DFT results

Compound	Symmetry	System	Theory	Remark	Result	experiment
fcc Pd	-	(111) facet, 17.9 Å film	WC	-	work function φ 5.3 eV	work function 5.44 eV ((111) face)
Cu$_2$Ru$_4$Ta$_3$Ti$_3$	P$\bar{3}$m1	neutral point defect $\mathrm{V_{Ti}}$ (8-fold site), 36-atom cell	r²SCAN	-	mean outward relaxation of the nearest neighbours around the defect 0.028 Å; maximum host-atom displacement 0.096 Å	-
211 MAX phase AlZr$_2$C	-	-	PBEsol	-	unit-cell edge length a 3.291 Å; lattice parameter c 14.53 Å	a = 3.323, c = 14.57 Å (powder XRD)
ordered Cd$_{0.5}$Hg$_{0.5}$Se$_{0.5}$Te$_{0.5}$	P3m1	(11$\bar{2}$0) facet, 9.1 Å film	PBE	-	calculated band gap E$_g$ 1.0 eV	-
Ti2AlN	P63/mmc	neutral O interstitial, 32-atom cell, from the pure elements	PBEsol	-	E$_f$ -3.6 eV	-
perovskite BaZrS3	Pnma	neutral Ba vacancy, 40-atom cell, from the pure elements	PET-OMat-S (machine-learned potential)	-	E$_f$ 6.4 eV	-
SnTe$_2$	I4$_1$/amd	neutral point defect $\mathrm{V_{Te}}$, 24-atom cell, Te-rich	LDA	-	E$_f$ 0.4 eV	-
BiSb$_3$SeTe$_5$	Cm	-	PBE	-	calculated HOMO-LUMO energy gap ΔE$_{HL}$ 0.162 eV	-
PbMg	C2/m	(100) facet, 5.5 Å film	PBEsol	-	vertical distance between the film's topmost and bottommost nuclei 2.859 Å	-
TiTaNbC3	P2/m	-	optB88-vdW	-	density of states within about 0.4 eV of the Fermi energy 0.327 states/eV per atom	-
BiSbTe3	R3m	sheet, 2 layers	r²SCAN	doubtful	ionization energy 4.8 eV	-
NiO	P4$_2$/mmc	neutral point defect $\mathrm{V_{O}}$, 32-atom cell	r²SCAN	-	mean outward relaxation of the nearest neighbours around the defect -0.117 Å; maximum host-atom displacement 0.122 Å	-
wurtzite GaAs	P63mc	(10-10) surface, 13.8 Å film	rSCAN	-	calculated band gap E$_g$ 1.2 eV	bulk GaAs (cubic, F-43m): band gap 1.42 eV (direct)
MgKAs	P4/nmm	(100) facet, 6.9 Å film	PBE	-	average nearest-neighbor distance 2.915 Å; vertical distance between the film's topmost and bottommost nuclei 4.774 Å; shortest interatomic distance d$_{min}$ 2.569 Å	-
Ti2Pt2GeSi	R3m	(11-20) surface, 10.4 Å film	optB86b-vdW	-	ionization energy 4.4 eV	-
ordered In$_{0.2}$Ga$_{0.4}$Al$_{0.4}$P	Imm2	(100) facet, 7.8 Å film	PBEsol	-	average nearest-neighbor distance 2.357 Å; vertical distance between the film's topmost and bottommost nuclei 6.609 Å; shortest interatomic distance d$_{min}$ 2.318 Å	-
ordered Ta$_{0.5}$Nb$_{0.5}$Se$_4$	P422	(100) facet, 17.7 Å film	r²SCAN	doubtful: it includes the strain energy of another functional's geometry	specific surface energy 0.1 J/m²	-
ordered Na$_{3.5}$Li$_{0.5}$B$_2$O$_5$	P1	-	MACE-MPA-0 (machine-learned potential)	-	S-wave velocity of the polycrystalline material 2.758 km/s; Θ$_D$ (elastic) 405.7 K	-
AlIn$_2$P$_2$Sb	Imm2	-	PBE	-	m$_h$* (harmonic average over directions) 0.117 m_0	-
InGaO3	Cm	-	PBEsol	-	atomic volume 12 Å3/atom	InGaO3 (P63/mmc): volume 11.42 Å³/atom (diffraction)
Sb2SeTe2	P1	neutral Te-on-Se antisite (6-fold site), 30-atom cell, from the pure elements	r2SCAN+D3(BJ)	-	E$_f$ 0.4 eV	-
WSiGe	Pmmn	(010) facet, 4.0 Å film	PBEsol	-	work function φ 4.5 eV	-
Ga$_2$NP	Pmn2$_1$	(100) facet, 7.0 Å film	r²SCAN	-	ionization energy 5.8 eV	-
PdNi$_3$	-	(111)-oriented film, about 8 Å thick	PBEsol	-	density of states within about 0.2 eV of the Fermi energy 1.838 states/eV per atom; spin polarisation near the Fermi level -81.94 %; largest local spin magnetic moment μ$_{spin}$ 0.773 μ_B	-